- TlBiTe2 (space group R-3m): r2SCAN atomic volume 35.7 Å³ per atom
- B$_2$NP (space group No. 187): LDA atomic volume 11.8 Å³ per atom
- Ba2ZrTiO6 (space group P4/mmm), at 8 GPa: PBE+U atomic volume 13.5 Å³ per atom
- CaMgNH (space group No. 109), under biaxial strain of +1.5% in the (100) plane: PBE atomic volume 13.9 Å³ per atom
- LiH (space group No. 225), under uniaxial strain of -1.5% in the [110] direction: PBE+D3(BJ) atomic volume 7.2 Å³ per atom [measured: unstrained LiH (Fm-3m): volume 8.45 Å³/atom (diffraction)]
- MgCdZn$_2$O$_4$ (space group No. 156), under uniaxial strain of -1% in the [1$\bar{1}$00] direction: PBEsol atomic volume 12.8 Å³ per atom
- InGa$_3$Te$_4$ (space group No. 156): PBE+D3(BJ) atomic volume 31.2 Å³ per atom
- Ta$_5$HfC$_3$Si$_3$ (space group No. 8): PET-MAD-S 1.6 (machine-learned potential) atomic volume 14.1 Å³ per atom